Simulation summary

Within PBE, a (11-20)-oriented PdNi surface (space group R-3m) (8.1 Å thick layer) is found to have a magnetic moment of 0.56 μB/atom.
a (110)-oriented rock-salt CrN surface (space group Fm-3m) (4.3 Å thick layer) was studied in PBE+D2 (remark: not the ground state; doubtful), where its magnetic moment equals 1.10 μB/atom.
Within r2SCAN, FeSn2 (space group I4/mcm) (remark: not the ground state) is found to have a magnetic moment of 0.59 μB/atom.
Within PBE+D3(BJ), an atomically thin sheet of VSnSe4 (space group C2/m) (layer count 2) is found to have a magnetic moment of 0.13 μB/atom.
Within LDA, a (110)-oriented Fe2CoPd surface (space group P4/mmm) (5.7 Å thick layer) is found to have a magnetic moment of 1.95 μB/atom.
a (100)-oriented D022 VAl3 surface (space group I4/mmm) (7.5 Å thick layer) was studied in PBE, where its magnetic moment equals 0.14 μB/atom.
a (100)-oriented CoCu surface (space group C2/m) (4.0 Å thick layer) was studied in AM05, where its magnetic moment equals 0.83 μB/atom.
Within PBE, a film with its surfaces parallel to the (001) planes of NiCu (parent-cubic {311} orientation, thickness of about 8 Å, with replacement of the outermost copper by silver) is found to have a magnetic moment of 0.17 μB/atom.
a (111)-oriented L12-ordered Fe3Pt surface (6.5 Å thick layer) was studied in PBEsol, where its magnetic moment equals 2.28 μB/atom.
Within PBE, AuCuFe2Bi2 (space group P-4m2) is found to have a magnetic moment of 0.83 μB/atom.
Within HSE06, the (100) surface of ferrotapiolite (FeTa2O6) (7.2 Å thick layer) is found to have a magnetic moment of 0.44 μB/atom.
ordered Hf0.5Zr0.5Mn2 (space group P6_3mc) was studied in PBEsol, where its magnetic moment equals 0.29 μB/atom.
Within WC, FeNi (space group Pm-3m) is found to have a magnetic moment of 1.71 μB/atom. In experiments on Fe0.5Ni0.5 (alloy, Fm-3m), the saturation moment per atom is 1.69 μB (experimental value quoted from Swartzendruber et al.).
a (001)-oriented FeSb2 surface (space group Pnnm) (5.0 Å thick layer) was studied in PBE, where its magnetic moment equals 0.55 μB/atom.
a (001)-oriented Fe4Co surface (space group I4/mmm) (7.0 Å thick layer) was studied in LDA, where its magnetic moment equals 2.47 μB/atom.
Within PBEsol, the (110) surface of Ni (space group Fm-3m) (7.3 Å film) is found to have a magnetic moment of 0.66 μB/atom.
Within PBEsol, FeCoO2 (space group P4/mmm) (remark: not the ground state) is found to have a magnetic moment of 1.73 μB/atom.
Within PBEsol, a film with its surfaces parallel to the (0001) planes of Nb2Mn (parent-cubic {111} orientation, thickness of about 11 Å, with replacement of the outermost niobium by titanium) is found to have a magnetic moment of 0.00 μB/atom.
Within r2SCAN, an atomically thin sheet of HfZrV2S3Se5 is found to have a magnetic moment of 0.19 μB/atom.
Within PBEsol, a (010)-oriented FeNiB2 surface (space group Amm2) (5.7 Å thick layer) is found to have a magnetic moment of 0.21 μB/atom.
Within rev-vdW-DF2, an atomically thin sheet of alpha-MoCl3 (1 monolayer) is found to have a magnetic moment of 0.25 μB/atom.
Within LDA, MnCrAl2O4Cl4 (space group Fmm2) is found to have a magnetic moment of 0.58 μB/atom.
Within PBE, RuFe2Ni (space group P4/mmm) is found to have a magnetic moment of 1.41 μB/atom.
HfVH4 (space group R-3m) was studied in LDA (remark: doubtful), where its magnetic moment equals 0.06 μB/atom.